Computed values

Crystal & Space group & Method & Average volume per atom [Å³/atom] & measured \\
\hline
rhombohedral beta-CuSCN & - & DFT-r2SCAN & 17.0 & CuSCN (Pbca): volume 16.53 Å³/atom (diffraction) \\
scheelite-type CaMoO4 & I41/a & DFT-HSE06 & 13.1 & volume 12.99 Å³/atom (298 K, diffraction) \\
TlScHfSe4 & Pnma & DFT-r2SCAN & 25.5 & - \\
Sc8In23MoS47Cl & P1 & DFT-r2SCAN & 22.0 & - \\
trigonal Ni$_{8}$MnO$_{9}$ & No. 162 & r2SCAN+U & 9.3 & - \\
tetragonal Na$_{4}$GeTe$_{4}$ & No. 114 & r2SCAN+rVV10 & 31.7 & - \\
rhombohedral Fe$_{9}$Zn & No. 166 & DFT-r2SCAN & 11.9 & - \\
orthorhombic MgZnSe$_{2}$ & No. 33 & r2SCAN+rVV10 & 24.2 & - \\
orthorhombic ScZr$_{3}$Si$_{5}$Sb & No. 63 & DFT-r2SCAN & 18.2 & - \\
orthorhombic Mo$_{19}$Si$_{5}$B$_{16}$ & No. 25 & DFT-r2SCAN & 10.9 & - \\
trigonal MgPt$_{2}$Al$_{2}$ & No. 164 & DFT-r2SCAN & 16.6 & - \\
Li4Mg5Ta2O12 & C2 & DFT-r2SCAN & 9.7 & - \\
orthorhombic YAu$_{3}$ & No. 63 & DFT-r2SCAN & 20.7 & - \\
orthorhombic MnFe$_{2}$Si$_{3}$ & No. 65 & DFT-r2SCAN & 10.3 & - \\
β-Zn$_{2}$V$_{2}$O$_{7}$ & No. 12 & r2SCANh & 12.1 & volume 12.71 Å³/atom (diffraction) \\
Cs3Li2CuSeS2 & Pmmn & rev-vdW-DF2 & 25.9 & - \\